Calculated properties

Calculations on a (110)-oriented surface of MnFeAl2 (No. 123) (thickness t = 8.1 Å) with DFT (LDA) yield a work function φ of 4.81 eV.

Calculations on a (001) slab of TiSi2 (~11 Å thick) with DFT-r2SCAN yield a work function φ of 3.65 eV.

In the lab, WN (phase not stated) shows a work function of 5 eV (capacitor top electrode material). With DFT-PBE, we obtain for a (11-20)-oriented surface of δ-WN (No. 187) (thickness t = 4.3 Å) a work function φ of 4.40 eV.

With DFT-PBE, we obtain for a (010)-oriented surface of Ti5CN4 (No. 71) (thickness t = 4.3 Å) a work function φ of 2.74 eV.

Calculations on the (110) surface of MnNiAl2 (P4/mmm) (7.8 Å film) with DFT-PBE yield a work function φ of 4.78 eV.

Calculations on a (10-10)-oriented surface of PtZnSn2 (No. 164) (thickness t = 15.2 Å) with DFT-PBEsol yield a work function φ of 4.31 eV.

Measurements on TaS2 (P63/mmc) find a work function of 5.6 eV. Calculations on a 2D slab of 2H-TaS2 (4 layers thick) with PBE+D3(BJ) yield a work function φ of 5.95 eV.

Calculations on a (101)-oriented surface of θ-Al2Cu (thickness t = 7.6 Å) with DFT-PBEsol yield a work function φ of 4.34 eV.

With RPBE, we obtain for a (010)-oriented surface of TiWSi4 (No. 38) (thickness t = 6.7 Å) a work function φ of 4.49 eV.

In experiments on the (111) surface of Pd (Fm-3m), the work function is 5.55 eV ((111) face). With RPBE, we obtain for the (111) surface of Pd (Fm-3m) (6.7 Å film) a work function φ of 4.84 eV.

Calculations on a (100)-oriented surface of Nb2Mo3 (No. 12) (thickness t = 6.5 Å) with DFT-r2SCAN yield a work function φ of 4.00 eV.

With DFT-r2SCAN, we obtain for a (11-20)-oriented surface of Co2NiSi6 (No. 164) (thickness t = 5.6 Å) a work function φ of 4.92 eV.

Calculations on a (110)-oriented surface of LaNi2SiGe (No. 107) (thickness t = 8.2 Å) with DFT (LDA) yield a work function φ of 4.05 eV.

Calculations on a 2D slab of WMoTe4 (No. 31) (1 ML) with DFT (LDA) yield a work function φ of 4.75 eV.

Calculations on a (001) film of NiSi (about 11 Å thick, with Co for the outermost Ni) with DFT-PBEsol yield a work function φ of 4.56 eV.

Calculations on a (110)-oriented surface of Sc2PtZn (No. 225) (thickness t = 4.6 Å) with DFT-PBE yield a work function φ of 3.59 eV.